| Formula | Space group | Functional | Remark | Calculated bandgap energy [eV] | observed |
|---|---|---|---|---|---|
| Rb5Li8Mg6H8F17 | Amm2 | DFT-HSE06 | - | 6.84 | - |
| NaMgBrCl2 | Pnma | DFT-r2SCAN | - | 4.98 | - |
| sulvanite-type Cu3NbTe4 | P-43m | DFT-HSE06 | - | 1.65 | - |
| CuBS2 | I-42d | DD-r2SCANH with spin-orbit coupling | - | 2.82 | band gap 3.61 eV (powder, UV-Vis diffuse reflectance) |
| ZnBeS2 | R3m | r2SCAN+rVV10 | - | 3.21 | - |
| GeN | Cmc21 | DD-r2SCANH with spin-orbit coupling | - | 2.35 | - |
| Ba5Bi6O18 | R3m | DFT-r2SCAN | - | 0.00 | - |
| NbNOF6 | R3 | DFT-HSE06 | - | 4.64 | - |
| LiAgAl2Se4 | I-4 | HSE06+D3 | - | 3.34 | - |
| ScBe2C2 | P-3m1 | DFT-r2SCAN | - | 0.00 | - |
| Cd2GeTe4 | I-4 | DFT-HSE06 | - | 1.29 | - |
| HgSnSe3 | C222 | DFT-HSE06 | - | 1.12 | - |
| Cu2GeO3 | C2/m | DFT-HSE06 | - | 1.52 | - |
| Ti23N40 | I4/mmm | DFT-r2SCAN | - | 0.00 | - |
| ScSi3C3 | C2/m | DFT-r2SCAN | - | 0.00 | - |
| YbFe3NiSb12 | R-3 | DFT-r2SCAN | - | 0.14 | - |
| GaAl3As4 | P3m1 | DFT-r2SCAN | - | 1.58 | Ga0.25Al0.75As (alloy, F-43m): band gap 2.0 eV (300 K, indirect, Schottky barrier photoresponse) |
| Hg2AsI | I-42d | HSE06+D3 | - | 0.64 | - |
| LiAl2PN4 | Pmn21 | DFT-HSE06 | - | 5.83 | - |
| Li4Al3Ti3Nb5O25 | Cm | DFT-r2SCAN | - | 2.06 | - |
| Ba3BO4F | I4/mcm | DFT-HSE06 | - | 4.92 | - |
| TlNi4O8 | I4/m | DFT-r2SCAN | - | 0.00 | - |
| MnIr2Se4 | C2/m | DFT-HSE06 | - | 1.06 | - |
| alpha-quartz GeO2 | P3_121 | DFT-r2SCAN | - | 4.22 | band gap 6.6 eV (hexagonal, quartz type) |
| NaH | P6_3/mmc | DFT-r2SCAN | - | 2.99 | - |
| Fe5O8 | F-43m | DFT-r2SCAN | - | 0.00 | - |
| Ga2GeO5 | C2/m | DFT-HSE06 | - | 4.61 | - |
| HoOs3IrP12 | R-3 | DFT-HSE06 | 4f levels left out | 0.22 | - |
| Ag2Al2Te3S | C2 | DFT-HSE06 | - | 2.16 | - |
| Ag2Pb2Te2S | R-3m | DFT-HSE06 | - | 1.01 | - |
| LiW2O6 | P42/mnm | DFT-HSE06 | - | 0.00 | - |
| Zn4Sn2SeS3Cl8 | Pm | DFT-HSE06 | - | 2.11 | - |